Calculated properties

Task: estimate the DFT-r2SCAN result for the Mo-Pd compound MoPd3 (space group Pmmn, orthorhombic).
Answer: volumetric mass density 11.63 g/cm³, E_hull (compound itself excluded from the hull) 40 meV/atom, cohesive energy of the solid 4.53 eV atom⁻¹ and electronic DOS g(E_F) 0.68 per eV per atom

Task: estimate the r2SCAN, from the Fermi surface result for Sn4As3 (tin arsenide) (space group R-3m, rhombohedral).
Answer: r2SCAN mean plasma frequency ω_p 4.91 eV

Q: What does r2SCAN+rVV10 give for AgMg3Se4 (silver magnesium selenide) (space group I-42m, tetragonal) (remark: the magnetic order is undecided)?
A: The net magnetization is 0.1 μB per atom.

Task: estimate the r2SCAN+U result for CrTiSbO6 (space group P-421m, tetragonal).
Answer: average volume per atom 11 Å³/atom

Task: estimate the DFT-r2SCAN result for a (110) slab of CaHgSi2P4 (space group I-4, tetragonal).
Answer: surface formation energy 0.6 J m⁻²

Task: estimate the Boltzmann equation in r2SCAN result for MgBeSn2P4 (magnesium beryllium tin phosphide) (space group I-4, tetragonal).
Answer: κ_ph anisotropy ratio (max/min, 300 K, r2SCAN-BTE) 1.04, lowest directional κ_L at room temperature (r2SCAN, phonon BTE) 20.14 W m⁻¹ K⁻¹, average frequency-normalised phonon broadening at room temperature at the r2SCAN level 0.5 % and average lattice thermal conductivity at room temperature from the Boltzmann transport equation with r2SCAN 20.63 W m⁻¹ K⁻¹

Task: estimate the a learned potential, quasi-harmonic to first order, on a structure that the potential relaxed and DFT didn't result for tin dioxide (space group Pbcn, orthorhombic).
Answer: average linear thermal expansion coefficient at room temperature (machine-learning potential) 3.6 10⁻⁶/K, mean α_L (ML potential, 300–1000 K) 4.9 10⁻⁶/K, Grüneisen parameter γ at room temperature (MLIP) 0.87, MLIP-predicted isochoric thermal pressure coefficient at room temperature 2.26 MPa/K, MLIP-predicted coefficient of thermal expansion α_a at room temperature 5.5 10⁻⁶/K and α_b (300 K, MLIP) 3.0 10⁻⁶/K
Measurements on SnO2 (P42/mnm) find a linear thermal expansion coefficient of 3.76 10⁻⁶/K (295 to 923 K) and a linear thermal expansion coefficient of 4 10⁻⁶/K (in the basal plane, 295 K). Measurements on SnO2 (rutile, P42/mnm) find a Grüneisen parameter of 0.892 (298 K, thermodynamic, from measured expansion, bulk modulus and heat capacity).

Q: What does r2SCANh give for ZnInAsTe (space group R3m)?
A: The electronic part of the relative permittivity (ε_el) is 9.44, the minimum optical phonon frequency at q = 0 is 45 cm^-1 and the top of the phonon spectrum at Γ with the LO–TO correction applied is 243 cm^-1.

Q: What does HSE06 with spin-orbit coupling where it matters, averaged at 300 K, over all directions give for InGeSe (space group R-3m, rhombohedral)?
A: The average effective mass of holes with the HSE06 hybrid functional is 0.22 m₀.

Task: estimate the DFT-r2SCAN result for a (100) slab of Ba3GeO5 (space group I4/mcm, tetragonal).
Answer: surface formation energy 0.8 J m⁻²

Task: estimate the r2SCAN, for the best-conducting or the mean polarisation result for the Zr-In compound ZrIn (space group P4/mmm, tetragonal) (wavelength: 930, thickness: 10) (remark: above a zero of ε1 at 1.21 eV that is too damped to count).
Answer: E_pl of the lowest plasmon mode (best-conducting or average polarization) 14.33 eV

Task: estimate the DFT-r2SCAN result for the Ba-Mg-Au compound BaMg5Au3 (space group Cmcm, orthorhombic).
Answer: average volume per atom 24 Å³/atom

Task: estimate the DFT-r2SCAN result for Nb5Al2C3 (niobium aluminum carbide) (space group R-3m, rhombohedral).
Answer: volumetric mass density 6.63 g/cm³, E_hull (compound itself excluded from the hull) 1 meV/atom, cohesive energy of the solid 6.84 eV atom⁻¹ and electronic DOS g(E_F) 0.29 per eV per atom

Task: estimate the r2SCAN+rVV10 result for a (010) slab of Na2SiS3 (space group Cmc21, orthorhombic).
Answer: surface formation energy 0.4 J m⁻²

Q: What does DFT-r2SCAN give for the (001) surface of Hf2TiC2 (space group C2/m)?
A: The surface formation energy is 2.2 J m⁻².

Task: estimate the Boltzmann equation in r2SCAN+rVV10 result for Mg2CdSeS2 (space group Cmc21, orthorhombic).
Answer: r2SCAN BTE coherent share of κ_lat at room temperature 2.21 %, κ_ph anisotropy ratio (max/min, 300 K, r2SCAN-BTE) 1.34, lowest directional κ_L at room temperature (r2SCAN, phonon BTE) 5.55 W m⁻¹ K⁻¹, r2SCAN Boltzmann-equation mean phonon linewidth relative to frequency at room temperature 1.21 % and average lattice thermal conductivity at room temperature from the Boltzmann transport equation with r2SCAN 6.43 W m⁻¹ K⁻¹

Q: What does r2SCAN+U give for mercury chromite (space group Fd-3m, cubic)?
A: The K_0 is 180 GPa.

Q: What does DFT-HSE06 give for Cu2SnBr6 (copper tin bromide) (space group R-3, rhombohedral)?
A: The calculated minimum direct band gap is 1.68 eV, the volumetric mass density is 4.25 g/cm³ and the E_hull (compound itself excluded from the hull) is 42 meV/atom.

Q: What does Boltzmann equation in PET-OMat, on a structure that the potential relaxed and DFT didn't give for Ca2CoTeO6 (space group P21/c) (temperature: 300) (remark: without scattering by spins)?
A: The MLIP-BTE ⟨κ_lat⟩ at room temperature is 3.68 W m⁻¹ K⁻¹, the BTE-calculated κ_latt in the direction of easiest heat flow at room temperature (ML interatomic potential) is 3.96 W m⁻¹ K⁻¹, the lowest directional lattice thermal conductivity at room temperature from the Boltzmann transport equation with a machine-learning interatomic potential is 3.43 W m⁻¹ K⁻¹, the max/min LTC anisotropy at room temperature (MLIP-BTE) is 1.16, the orientation-averaged phonon thermal conductivity at room temperature excluding phonon-isotope scattering (BTE with MLIP force constants) is 3.70 W m⁻¹ K⁻¹ and the lattice thermal conductivity along the a axis at room temperature from the Boltzmann transport equation with a machine learning interatomic potential is 3.90 W m⁻¹ K⁻¹.

Task: estimate the strained cells' stresses (r2SCAN+rVV10) result for Ta2Te9 (tantalum telluride) (space group P-1, triclinic).
Answer: longitudinal (P-wave) modulus fed into AMSET 33 GPa

Q: What does r2SCAN+rVV10 give for Sc3SiSe2 (space group C2/c, monoclinic)?
A: The K_0 is 87 GPa.

Q: What does DFT-r2SCAN give for a (110) slab of lithium aluminum disulfide (space group Pna21, orthorhombic)?
A: The surface formation energy is 0.7 J m⁻².

Q: What does DFT-r2SCAN give for a (10-13) slab of LiBaSb (lithium barium antimonide) (space group P63/mmc, hexagonal) (remark: perhaps lowered by a distortion)?
A: The surface formation energy is 0.6 J m⁻².

Q: What does DFT-PBEsol give for YCo2Ge2 (space group I4/mmm)?
A: The net magnetization is 0.0 μB per atom.

Q: What does DFT-r2SCAN give for AlSiTe (space group R-3m, rhombohedral)?
A: The net magnetization is 0.0 μB per atom.

Task: estimate the DFT-r2SCAN result for Sc2CrGe2 (scandium chromium germanide) (space group P4/mbm, tetragonal) (no spin).
Answer: K_0 119 GPa

Task: estimate the DFT-r2SCAN result for the (105) surface of Ti4Al (space group Imma).
Answer: workfunction 4.2 eV

Q: What does DFT-r2SCAN give for Sc3GeN2 (space group P63/mmc, hexagonal)?
A: The electrical resistivity of a square nanowire 8 nm wide at room temperature (r2SCAN, with any SOC correction) is 40.7 uOhm cm, the τ_Drude (300 K, r2SCAN, SOC-corrected where applicable) is 11.1 fs, the phonon contribution to the resistivity at 77 K from Ziman's formula with the r2SCAN functional and any spin-orbit coupling (SOC) correction is 6.84 uOhm cm, the bare plasma frequency from the r2SCAN functional, after any correction for spin-orbit effects is 3.64 eV, the r2SCAN phonon-limited temperature coefficient of resistivity α at room temperature with any correction for spin-orbit coupling is 0.356 % per K and the electrical resistivity anisotropy ratio (max/min) is 9.51.

Q: What does DFT-PBEsol give for huntite-type yttrium gallium borate (space group R32, rhombohedral) (temperature: 300, grain: 20)?
A: The largest eigenvalue of the κ_l tensor at room temperature (Peierls–Boltzmann equation, DFT-PBEsol) is 4.40 W m⁻¹ K⁻¹, the κ_l,avg (300 K, isotopically pure, BTE, PBEsol) is 3.63 W m⁻¹ K⁻¹, the 4ph share of the total scattering rate of heat-carrying phonons in a PBEsol phonon BTE calculation at room temperature is 18.3 %, the Λ_50 (PBEsol phonon BTE, 300 K) is 6.9 nm, the a-axis lattice thermal conductivity at room temperature (BTE, PBEsol) is 3.19 W m⁻¹ K⁻¹ and the b-axis lattice thermal conductivity κ_lat at room temperature (PBEsol, phonon BTE) is 3.19 W m⁻¹ K⁻¹.

Q: What does DFT-r2SCAN give for a (20-21) slab of Sr-Cd-In compound Sr2Cd6In (space group P-3m1, trigonal)?
A: The workfunction is 3.6 eV.

Q: What does MPB, on r2SCAN with the gap of HSE06 give for RbAlTi3O8 (space group Cm)?
A: The short-wavelength limit of anomalous group-velocity dispersion in a waveguide is 665 nm.

Q: What does r2SCANh give for Th2N2Te (space group I4/mmm, tetragonal)?
A: The calculated energy gap is 2.6 eV.